Compound, Space group, Case, Functional, Remark, Vacuum work function [eV], measured
FeMnTe₂, P3̄m1, "(101̄0)-oriented surface, 3.6 Å film", DFT (LDA), -, 4.7, -
bcc elemental iron, -, "(111)-oriented surface, 4.0 Å film", DFT (LDA), -, 4.3, work function 4.81 eV ((111) face)
NiSi₂Zr, Pmn2₁, "(100)-oriented surface, 3.9 Å film", DFT (PBE), doubtful, 4.4, -
Au9HgSn2, C2, "(100) surface, 13.1 Å film", PBE+D3(BJ), -, 4.7, -
PtSe₃TeTi, -, "arsenic incorporated on the tellurium sublattice in a sheet, 25% As", DFT (r2SCAN), doubtful, 5.0, -
HfS₂Se₂Sn, P2/m, "2D form, 2 layers", PBE+D3(BJ), -, 6.1, -
Cu₂MnSn, Cmcm, "(001)-oriented surface, 8.6 Å film", WC, -, 4.3, -
CrN₃Ti₂, Immm, "(010)-oriented surface, 8.4 Å film", DFT (PBEsol), -, 3.5, -
Cu₂Mn, P3̄m1, "(0001)-oriented surface, 18.7 Å film", DFT (LDA), doubtful, 5.4, -
IrPtSi₂, P2₁/m, "(001)-oriented surface, 12.1 Å film", r²SCAN+SOC, -, 4.7, -
As₂BaCu₂, -, "film, in (101) orientation,, about 8 Å thick (on the ordered crystal's own axes), with Bi for the outermost As", DFT (LDA), -, 4.7, -
CoGeNiSi₃, -, "film, in (112̄0) orientation,, about 8 Å thick, with Pt for the outermost Co", DFT (PBE), -, 4.7, -